Task: estimate the PET-OMat-S (machine-learned potential) result for orthorhombic Ni3Cu3In2 (Pmm2).
Answer: energy of formation -0.04 eV/atom

Task: estimate the PET-OMat-S (machine-learned potential) result for B2 CdAu (Pm-3m).
Answer: energy of formation -0.18 eV/atom
Experiment gives it a formation enthalpy of -37.8 kJ/mol, or -0.196 eV/atom.

Task: estimate the optB88-vdW result for P4O3S3 (C2) (remark: doubtful: it includes the strain energy of another functional's geometry).
Answer: energy of formation -0.89 eV/atom

Task: estimate the MS2 result for rhombohedral Cu3Zn (R-3m) (remark: doubtful: it includes the strain energy of another functional's geometry).
Answer: energy of formation -0.02 eV/atom
Experimentally, Cu3Zn (phase not stated) has a formation enthalpy of -30.1 kJ/mol (298 K).

Task: estimate the DFT (PBE) result for tetragonal Zn4HfSiO8 (I-4) (remark: doubtful: it includes the strain energy of another functional's geometry).
Answer: energy of formation -2.01 eV/atom

Q: What does rSCAN give for hexagonal GaAl2N3 (P63mc) (remark: doubtful: it includes the strain energy of another functional's geometry)?
A: The energy of formation is -1.36 eV/atom.

Q: What does DFT (PBE) give for trigonal ordered ReS1.5Se0.5 (P3m1) (remark: doubtful: it includes the strain energy of another functional's geometry)?
A: The energy of formation is -0.21 eV/atom.

Task: estimate the rSCAN result for rhombohedral GaAl4As4Sb (R3m) (remark: doubtful: it includes the strain energy of another functional's geometry).
Answer: energy of formation -0.53 eV/atom

Q: What does PET-OMat-S (machine-learned potential) give for Heusler Rh2MnSn (Fm-3m)?
A: The energy of formation is -0.43 eV/atom.

Q: What does DFT (PBE) give for CrVO4 (Imma)?
A: The energy of formation is -2.14 eV/atom.

Q: What does DFT (PBEsol) give for orthorhombic GeSb2SeTe3 (Imm2)?
A: The energy of formation is -0.04 eV/atom.

Q: What does PBE+U give for BaCr2Fe2O7 (R32)?
A: The energy of formation is -1.95 eV/atom.

Task: estimate the DFT (PBE) result for monoclinic Mg2CdCaS4 (Cm).
Answer: energy of formation -1.30 eV/atom

Task: estimate the PBE+D4 result for Mg5ZnS6 (Cmmm).
Answer: energy of formation -1.45 eV/atom

Q: What does DFT (PBE) give for tetragonal PrNi9Si2 (I41/amd)?
A: The energy of formation is -0.46 eV/atom.

Task: estimate the DFT (PBE) result for hexagonal Lu3Sm2Fe19B6 (P6/mmm).
Answer: energy of formation -0.27 eV/atom

Task: estimate the DFT (PBEsol) result for Nb4N5 (I4/m).
Answer: energy of formation -1.27 eV/atom

Q: What does SevenNet-l3i5 (machine-learned potential) give for sphalerite ZnSe?
A: The energy of formation is -0.72 eV/atom.
When ZnSe (F-43m) is measured, the formation enthalpy is -0.8245 eV/atom (298 K).

Task: estimate the DFT (r2SCAN) result for AuCu3-type YSn3 (Pm-3m).
Answer: energy of formation -0.41 eV/atom
As measured, it has a formation enthalpy of -209.2 kJ/mol (calorimetry).

Q: What does PET-MAD-S 1.6+D3(BJ) (machine-learned potential) give for rhombohedral ordered MgS0.6Se0.4 (R3m)?
A: The energy of formation is -1.61 eV/atom.

Task: estimate the DFT (PBEsol) result for cubic VMn2Hf (Fm-3m).
Answer: energy of formation -0.15 eV/atom

Task: estimate the r2SCAN+D4 result for monoclinic CdHg5S6 (C2) (remark: doubtful: it includes the strain energy of another functional's geometry).
Answer: energy of formation -0.32 eV/atom

Q: What does PET-OMat-S (machine-learned potential) give for monoclinic Sn5Si7 (Cm)?
A: The energy of formation is 0.16 eV/atom.

Q: What does rSCAN give for tetragonal Ba2YTi3O8 (P4/mmm) (remark: doubtful: it includes the strain energy of another functional's geometry)?
A: The energy of formation is -3.33 eV/atom.

Q: What does DFT (r2SCAN) give for rhombohedral Li4AgCuSb2 (R3m) (remark: doubtful: it includes the strain energy of another functional's geometry)?
A: The energy of formation is -0.48 eV/atom.

Q: What does DFT-LDA give for orthorhombic PbGe2Se3 (Immm) (remark: doubtful: it includes the strain energy of another functional's geometry)?
A: The energy of formation is -0.34 eV/atom.

Task: estimate the PBE+D3(BJ) result for trigonal WMoSe2Te2 (P3m1).
Answer: energy of formation -0.37 eV/atom

Task: estimate the DFT (r2SCAN) result for rhombohedral Gd2SeO (R-3m) (remark: doubtful: it includes the strain energy of another functional's geometry).
Answer: energy of formation -2.41 eV/atom

Task: estimate the DFT-LDA result for monoclinic Hf2TiGeO8 (P2/m) (remark: doubtful: it includes the strain energy of another functional's geometry).
Answer: energy of formation -3.22 eV/atom

Q: What does DFT (PBE) give for tetragonal LaGa6 (P4/nbm) (remark: doubtful: it includes the strain energy of another functional's geometry)?
A: The energy of formation is -0.35 eV/atom.

Task: estimate the DFT (PBEsol) result for Ta2HfC3 (I4/mmm).
Answer: energy of formation -0.80 eV/atom

Task: estimate the DFT (PBEsol) result for trigonal BAl5N6 (P3m1).
Answer: energy of formation -1.31 eV/atom